monoclinic NbMo5 (C2/m), (010) surface, 4.5-Å-thick slab; r²SCAN; γ_surf: 2.89 J/m2
trigonal Cu4Al (P-3m1), (10-10) surface, 9.1-Å-thick slab; GGA-PBEsol; computed energy gap: 0.00 eV
orthorhombic BaAlGaSe4 (Ama2); r²SCAN+D3(BJ); formation energy from the elements: -1.40 eV atom⁻¹
orthorhombic TiFeSi (Pnma), Fe(Si)× center, calculated in a cell of 24 atoms; GGA-PBEsol; N(E) within ~0.4 eV of E_F: 0.785 states/eV per atom
rhombohedral SrCaNI (R-3m), (11-20) surface, 5.8-Å-thick slab; HSE; electron affinity (EA): 2.22 eV
tetragonal NaTaN2 (I-42d), (110) surface, 3.8-Å-thick slab; r²SCAN+D3(BJ)-ATM; electron affinity (EA): 2.81 eV
Mg2AuIn (P4/mmm), Pb substituting for In, 1 in 8; r²SCAN (remark: doubtful: the k-mesh, or the interpolation on it, may be too coarse); unit-cell parameter a: 3.327 Å; c-axis length: 7.302 Å
monoclinic GeSi13 (Cm); DFT-LDA (remark: doubtful: it includes the strain energy of another functional's geometry); formation energy from the elements: 0.01 eV atom⁻¹
Fe2PdNi6, slab cut parallel to the (001) plane, thickness ≈ 7 Å, indices referred to the ordered cell, Pt substituted for the outermost Ni; DFT-LDA; magnetization M: 1.06 μB/atom
orthorhombic YMn2PN (Cmcm), (100) surface, 3.6-Å-thick slab; r²SCAN+rVV10 (remark: doubtful); N(E) within ~0.2 eV of E_F: 0.328 states/eV per atom
tetragonal CaY2Au3 (P4/mmm), (101) surface, 10.1-Å-thick slab; HSE; N(E) within ~0.2 eV of E_F: 0.595 states/eV per atom
trigonal Li2WF6 (P-31m), H(i)× center, 27-atom cell, μ_i = μ_i(pure element); PET-OMAD-S (machine-learned potential); E_f: 2.05 eV
HgZn6Te7 (P1); r²SCAN; unit-cell parameter a: 4.363 Å; length of lattice vector b: 7.560 Å; c-axis length: 13.12 Å
BaRh2In5, slab cut parallel to the (010) plane, film thickness ~8 Å, plane indexed on the ordered lattice; GGA-PBEsol; WF: 3.67 eV
monoclinic Lu3ScC3 (Cc); PET-OMat-S (machine-learned potential); volume: 15.5 Å^3/atom
rhombohedral CrCl3 (R-3); vdW-DF-cx; harmonic average of the effective mass of holes over crystal directions: 2.737 m₀; largest atomic spin magnetic moment: 2.955 μ_B [expt.: ordered moment = 2.86 μB (for Cr, at 5.5 K, by neutron diffraction, on a single crystal)]
orthorhombic MgIrP (Pnma), (100) surface, 6.4-Å-thick slab; r²SCAN; N(E) within ~0.2 eV of E_F: 0.476 states/eV per atom
rhombohedral Ga5N2PAs2 (R3m); PET-OMat-S (machine-learned potential); volume: 18.1 Å^3/atom
Fe3Al2Si3 (P-1), Ge substituting for Si (6-fold site), 1 in 12; DD-PBE0; computed maximum gap around the Fermi energy: 0.468 eV; computed HOMO-LUMO gap: 0.468 eV [expt.: undoped Fe3Al2Si3 (P-1): band gap = 0.18 eV (polycrystal, Arrhenius plot of resistivity)]
monoclinic ScAgV2O7 (C2), v(O)× center (site 1 of 4), 33-atom cell, μ_i = μ_i(pure element); GGA-PBEsol; E_f: 4.33 eV
rhombohedral Co5NiCu (R3m), (11-20) surface, 3.7-Å-thick slab; r²SCAN; computed energy gap: 0.00 eV
tetragonal Nb3Ir4Zn (P4/mmm), (110) surface, 10.1-Å-thick slab; SOGGA; N(E) within ~0.2 eV of E_F: 0.928 states/eV per atom
SrCu2O2 (I41/amd), N substituting for O, 12.5% N; GGA-PBEsol; computed maximum gap around the Fermi energy: 1.588 eV; computed HOMO-LUMO gap: 0.000 eV [expt.: undoped SrCu2O2 (I41/amd): band gap = 3.3 eV (298 K)]
IrCo5 (Cm), (010) surface, 6.4 Å film; r²SCAN; magnetization M: 1.71 μB/atom
monoclinic ScBiSe3 (Cm); DFT-LDA; volume: 24.9 Å^3/atom
Be3ZnTeS3 (R3m); r²SCAN; formation energy from the elements: -0.91 eV atom⁻¹
orthorhombic Ti3Pt3Ge2Si (Imm2), (100) surface, 6.2-Å-thick slab; r²SCAN+SOC (remark: doubtful: it includes the strain energy of another functional's geometry); γ_surf: 2.18 J/m2
trigonal caesium hexafluoroplatinate(IV) (P-3m1), (11-20) surface, 6.2-Å-thick slab; HSE; computed energy gap: 4.90 eV
trigonal Fe2Te (P-3m1), 2D sheet, 1 monolayer; rVV10; formation energy from the elements: 0.14 eV atom⁻¹
MgAuSb (I-4m2), Sn substituting for Sb, under -2% of biaxial strain in the (001) plane, 25% Sn; r²SCAN+D3(BJ); N(E) within ~0.4 eV of E_F: 0.178 states/eV per atom
Rb2CuTaS4 (Fddd), (100) surface, 5.5 Å film; GGA-PBEsol; VBM depth below vacuum: 4.46 eV
Co3AuSn2, (10-10) film, about 11 Å thick (on the ordered crystal's own axes); HSE; computed energy gap: 0.00 eV